First-principles data

r2SCAN predicts that Ti4Nb2CN5 [P-3m1] (using the Hf4Nb2CN5 cell parameters) has a calculated band gap of 0.00 eV.
PBEsol+D3 predicts that GaAl4P5 [Imm2] (using the GaAl4As5 cell parameters) has a calculated band gap of 1.62 eV.
AM05 gives Hf3Bi [P63/mmc] a calculated band gap of 0.00 eV.
r2SCAN gives SiGe5N8 [Pm] a calculated band gap of 2.71 eV.
RPBE gives PbCaTa2O6 [P4/mmm] (under 8 GPa pressure) a calculated band gap of 0.00 eV.
PBE gives stishovite (silicon(IV) oxide) [P42/mnm] (under 4 GPa pressure) a calculated band gap of 5.63 eV. As measured, SiO2 (P42/mnm) at ambient pressure has an optical gap of 8.75 eV (single crystal, 290 K, optical absorption threshold).
LDA gives Al2PAs [R3m] (+4.5% biaxial strain in the (0001) plane) a calculated band gap of 1.19 eV.
rSCAN predicts that AgAl7 [P-6m2] has a calculated band gap of 0.00 eV.
r2SCAN predicts that a 2D sheet of Sb2SeTe2 (biaxial in-plane strain ε = +3%) has a calculated band gap of 0.80 eV.
GW (G0W0@PBEsol) predicts that dicalcium plumbide [Fm-3m] has a calculated band gap of 1.16 eV. As measured, Ca2Pb (PbCl2 type, Pnma) has a band gap of 0.46 eV.
PBEsol predicts that TaNbAl6 [C2/m] (under 4 GPa pressure) has a calculated band gap of 0.00 eV.
HSE06 gives a sheet of Cd4SSeTe2 a calculated band gap of 0.00 eV.